Calculated properties

| formula | space group | case | functional | result | measured |
|---|---|---|---|---|---|
| NiAsO3 | P-31m | (0001) surface | r2SCAN+U+rVV10 | semilocal ionisation energy 5.93 eV; semilocal electron affinity 3.46 eV | - |
| PbNi2F6 | #162 | - | r2SCAN+U | elongation of the equilibrium shape 1; flatness of the equilibrium shape 1.07; mean surface energy of the equilibrium shape 0.51 J/m²; formation energy of a 5 nm particle -2.326 eV per atom; sphericity of the equilibrium shape 0.908 | - |
| K2Fe2O(BO3)2 | #150 | - | r2SCAN+U | largest atomic moment 3.71 μB; magnetisation 0.00 T; lead of parallel spins over the best other order -140 meV per magnetic atom | - |
| Fe3Co | #123 | (311) slab | RPBE | work function 4.0 eV | - |
| Sr4CaO5 | I4/m | - | HSE06 | calculated least direct gap 4.97 eV; calculated band gap with spin-orbit coupling 4.86 eV | - |
| Ta2MnAl3 | R-3m | compare: mixture | BEEF-vdW | formation energy in BEEF-vdW -0.325 eV per atom; spread of the formation energy over BEEF-vdW's ensemble 0.061 eV per atom; spread of the energy above the mixture of its competing phases 28 meV per atom; share of the ensemble in which it lies below the mixture of its competing phases 75 % | - |
| Zr3AlN | #63 | - | PBEsol | density 6.12 g/cm³; energy above competing phases -35 meV/atom; states at Fermi level 0.63 per eV per atom | - |
| orthorhombic Ru2Ge3 | - | O(i) | r²SCAN | binding energy of one added O atom -0.40 eV; volume that one added O atom takes up 10.8 Å³; change of the cell's net moment with one O atom added 0.00 μB | - |
| KPtIn3 | #107 | - | r2SCAN+rVV10 | shear modulus 12 GPa; Young's modulus 32 GPa | - |
| C2O | #63 | - | r2SCAN+D4 | density 3.20 g/cm³; energy above competing phases 442 meV/atom | - |
| CaPt4Ga2 | #136 | (111) slab | PBEsol | work function 4.0 eV | - |
| ordered Hf0.5Zr0.5N | #166 | - | r²SCAN | energy of formation -1.9 eV/atom | - |
| Sr2GaTaO6 | #127 | - | HSE06 | volume 12 Å³/atom | Sr2GaTaO6 (I4/m): volume 12.27 Å³/atom (298 K, diffraction) |
| B2C18O4F12 | #14 | - | r²SCAN | density 2.08 g/cm³; energy above competing phases 222 meV/atom; cohesive energy 5.85 eV/atom | - |
| K2ZnS2 | #72 | - | r²SCAN | depth of the self-trapped hole's level 1.04 eV; hole self-trapping energy 0.28 eV | - |
| Hf5BN4 | #87 | compare: mixture | RPBE | volume in RPBE 12.42 Å³ per atom; formation energy in RPBE -1.359 eV per atom | - |
| Ba2InO3I | #129 | - | HSE06 | calculated band gap 2.9 eV | - |
| ordered Mg0.2Zn0.8S | #82 | - | r²SCAN | binding energy of a hydrogen-like donor 50.2 meV; orbital radius of a hydrogen-like donor 17.8 Å; static permittivity that screens a point charge 8.0 | - |
| Hg2CdTe3 | #44 | - | the study of doping limits (r2SCAN+rVV10, against HSE06's band edges) | p-type doping limit above the valence-band top -0.31 eV; n-type doping limit below the conduction-band bottom -0.42 eV | - |
| Ba4Ge2Te5Se3 | #1 | - | r2SCAN+rVV10 | energy of formation -1.4 eV/atom | - |
| Bi2GeTe4 | #166 | - | the study of doping limits (r2SCAN+rVV10, against HSE06's band edges) | n-type doping limit below the conduction-band bottom 0.58 eV; p-type doping limit above the valence-band top 0.39 eV | - |
| Ca2Ni16Ga | #160 | - | r²SCAN | bulk modulus 150 GPa | - |
| Pb15BiTe16 | #229 | - | HSEsol | energy of formation -0.4 eV/atom | - |
| 2H-LiNbSe2 | P63/mmc | - | HSE06 | net moment 0.0 μB/atom | - |
| CuMg3O4 | Pm-3m | - | HSE06 | volume 9 Å³/atom | - |
| wurtzite-stannite Cu2ZnGeS4 | Pmn21 | - | r²SCAN | binding energy of a hydrogen-like donor 28.4 meV; orbital radius of a hydrogen-like donor 25.8 Å; static permittivity that screens a point charge 9.8 | - |
| KAuTe | P63/mmc | - | r²SCAN | net moment 0.0 μB/atom | - |
| TaNi9Sb2 | #123 | - | PBEsol | shear modulus 75 GPa; Young's modulus 200 GPa | - |
| Li9Mn7O16 | #2 | - | r2SCAN+U | calculated band gap 1.6 eV | - |
| ErNiSb | P63/mmc | - | r²SCAN | volume 20 Å³/atom | ErNiSb (F-43m): volume 20.55 Å³/atom (diffraction) |
| Ag18CuN6Se5O18 | #143 | - | r²SCAN | density 6.61 g/cm³; energy above competing phases 385 meV/atom; cohesive energy 3.11 eV/atom | - |
| ScPt6Sb | #123 | (112) slab | r2SCAN+rVV10 | surface energy 1.8 J/m2 | - |